Computed values

Within GGA-PBEsol, monoclinic Ca8Te3SeH8 (C2/m, no. 12) (remark: doubtful) is found to have an effective mass of electrons of 0.42 mₑ.

orthorhombic Hf2AlO5 (Cmcm, no. 63) was studied in HSE, where its theoretical band-gap energy equals 0.00 eV.

La2TiZnAs2O2 (P-4m2) (+1.5% uniaxial strain along [100]) was studied in r²SCAN, where its density of states within about 0.2 eV of the Fermi energy equals 0.489 states/eV per atom, its strain energy per atom equals 1.775 meV per atom and its uniaxial stress (+ tensile, − compressive) equals 1.930 GPa.

Mn2CuGaN (P4/mmm) was studied in r²SCAN (remark: not the ground state), where its reflectance at 589 nm equals 51.89 %, its real part of the complex refractive index at 589 nm equals 2.803, its optical constant k at λ = 589 nm equals 2.974, its real part of the complex refractive index at 193 nm equals 1.481 and its optical constant k at λ = 193 nm equals 1.913.

Within DD-RSH-CAM, triclinic Rb2Al2Se3S (P1, no. 1) is found to have a theoretical band-gap energy of 4.77 eV.

Within r²SCAN, hexagonal Y3Pt2AuIn3 (P-62m, no. 189) is found to have a lowest optical phonon frequency at Γ (imaginary shown as negative) of 71.13 cm-1.

Within DFT-LDA, tetragonal SrPbSn2O6 (I-42m, no. 121) ((100) biaxial strain, ε = +1.5%) is found to have an effective mass of electrons of 0.43 mₑ.

36H-SiC (P3m1) (+4.5% uniaxial strain along [0001], other dimensions held) was studied in r²SCAN, where its strain energy per atom equals 34.81 meV per atom and its uniaxial stress (+ tensile, − compressive) equals 22.98 GPa.

Measurements on unstrained Nb3Pt (Pm-3n) find a volume of 17.13 Å³/atom (diffraction). Within GGA-PBEsol, A15 Nb3Pt (Pm-3n, no. 223) ((110) biaxial strain, ε = -3%) is found to have a mean atomic volume of 16.4 Å^3/atom.

Within HSE, AgFeI4 (C2) is found to have a theoretical band-gap energy of 2.03 eV.

Within r2SCAN+D3(BJ), C4Br2F6Te (C2/c) (at 6 GPa) is found to have a directionally averaged hole effective mass (harmonic mean) of 1.483 mₑ.

Within GGA-PBEsol, rhombohedral Ca2TiRh3 (R-3m, no. 166) is found to have a mean atomic volume of 17.8 Å^3/atom.